DFT results

Calculations on the barium lanthanum gold oxide Ba2LaAuO6 (space group C2/m) with HSE06 hybrid DFT yield a computed lowest direct bandgap of 3.44 eV. With r2SCAN meta-GGA, we obtain for the sodium manganese sulfide Na2Mn3S4 (space group I-42m) a density of 2.65 g/cc and a cohesive energy per atom of 3.82 eV/atom. Calculations on Ti2N2ICl (space group Pmmn) with r2SCAN meta-GGA yield a ΔEf of -1.57 eV/atom. With r2SCAN meta-GGA, we obtain for the potassium iron sulfide K3Fe4S6 (space group C2/m) a ΔEf of -0.97 eV/atom. With r²SCANh, we obtain for the lanthanum zinc hafnium oxide La2ZnHfO6 (space group P21/c) a net magnetic moment μ of 0.00 μ_B/atom. With HSE06 hybrid DFT, we obtain for As2Te10Cl4 (space group P1) a computed bandgap energy of 1.25 eV. In the lab, SiS2 (Ibam) shows a formation enthalpy of -250 kJ/mol (298 K, thermochemical tables). Calculations on SiS2 (space group R3) with HSE06+D3 yield a ΔEf of -0.70 eV/atom. Calculations on Sr2GeP4 (space group I-42d) with r2SCAN meta-GGA yield a density of 3.55 g/cc, an energy relative to competing phases of 47 meV atom⁻¹ and a cohesive energy per atom of 3.80 eV/atom. In the lab, LaPO4 (P21/c) shows a band gap of 8.7 eV. Calculations on LaPO4 (space group P6422) with r2SCAN meta-GGA yield a computed bandgap energy of 5.56 eV. With the Bethe-Salpeter equation (on r²SCAN's bands, from HSE06's gap), we obtain for Mg2PtO4 (space group Cmmm) (gap: HSE06) an excitation energy of the lowest bright exciton (using the HSE06 band gap) of 3.62 eV. With r2SCAN meta-GGA, we obtain for the nickel thorium selenide NiThSe (space group P63/mmc) a volume of 19.4 Å³ per atom. With r²SCAN+U, harmonic, we obtain for the beryllium cobalt oxide BeCo2O4 (space group Fd-3m) a lowest q = 0 optical phonon wavenumber at the r2SCAN+U level (negative for an unstable mode) of 263 1/cm, a max. phonon frequency at q = 0 (r2SCAN+U, without NAC) of 719 1/cm, a min ωph(q) over cell-doubling q (r2SCAN+U, < 0 if imaginary) of 162 1/cm, a wavenumber of the largest imaginary mode at the r²SCAN+U level (written as negative, 0 if absent) of 0 1/cm, a phonon ω_max (r2SCAN+U) of 799 1/cm and a r²SCAN+U mean phonon frequency ⟨ω⟩ of 509 1/cm.